First-principles data

Compound & Space group & System & Method & Remark & Resistivity ρ at 300 K [micro-ohm cm] & experiment \\
\hline
PtRhIn2 & P4/mmm, No. 123 & - & DFT-PBEsol & - & 8.6 & - \\
NbSi2C3 & P6_3mc, No. 186 & - & DFT-PBEsol & doubtful & 136.8 & - \\
Sc3Zn2Cd & P4/mmm, No. 123 & - & DFT-r2SCAN & - & 26.5 & - \\
LaAg2Ga2 & I4/mmm, No. 139 & - & DFT-PBEsol & - & 20.0 & - \\
Hf2CuGa & Fm-3m, No. 225 & - & DFT-PBEsol & - & 46.1 & - \\
Zr3NiCu2Al3 & P-62m, No. 189 & - & DFT-r2SCAN & - & 58.6 & - \\
Sc3Sb2Te & P-3m1, No. 164 & - & DFT-r2SCAN & - & 23.8 & - \\
hafnium indium carbide MAX phase & P6_3/mmc, No. 194 & - & DFT-PBEsol & - & 11.9 & resistivity = 20 μΩ cm (polycrystal, 295 K) \\
MoPd5 & P-62m & - & DFT-PBEsol & - & 45.6 & - \\
LaPd2Ga3 & P6/mmm, No. 191 & lattice parameters set to LaCu2Ga3 values & DFT-PBEsol & - & 18.6 & - \\
NbTi3C2N2 & I4/mmm, No. 139 & - & DFT-PBEsol & - & 19.9 & - \\
LaNiCuSi & P-6m2, No. 187 & - & DFT-PBEsol & - & 42.9 & - \\